DFT results

formula; symmetry; measured; theory; remark; result
Ba2PtZnSb2; Amm2; -; r²SCAN; -; "lattice constant a 9.909 Å; lattice constant b 4.654 Å; lattice constant c 8.010 Å; density 7.001 g/cm³; mean distance to the nearest neighbour 2.940 Å; mean distance from Zn to its 3 nearest neighbours 2.679 Å"
Zr2PtCuAl4; Amm2; -; PET-MAD-S 1.6 (machine-learned potential); without LO-TO splitting; top optical phonon 420 cm-1
CuAu-type InMg; -; -; PBEsol+SOC; -; density of states within about 0.2 eV of the Fermi level 0.398 states/eV per atom
InGaSb2O8; P-1; -; AM05; -; hole mass (harmonic mean over directions) 1.474 m_e
Sr2Mg2HfScPt4; C222; -; LAK; doubtful: it includes the strain energy of another functional's geometry; energy of formation -0.99 eV/atom
layered perovskite Sr2TiO4; -; -; SCAN+rVV10; -; computed smallest direct gap 2.635 eV
SrAuAs; P63/mmc; -; PET-OMAD-S (machine-learned potential); -; bulk modulus 62 GPa
cubic CsO4Cl; F-43m; -; GGA-PBEsol; -; computed band gap 5.54 eV
Mg4AuTl; I422; -; r²SCAN; -; density of states within about 0.2 eV of the Fermi level 0.319 states/eV per atom
CdMgSSe; P3m1; -; r²SCAN; -; volume 25.8 Å³/atom
BiSI; C2/m; BiSI (Pnma): formation enthalpy = -121.2 kJ/mol (powder, 298 K, EMF with an ionic-liquid electrolyte); HSE06+D3(BJ); -; energy of formation -0.68 eV/atom
Ca2PdAl3; R-3m; -; rev-vdW-DF2; -; volume 20.2 Å³/atom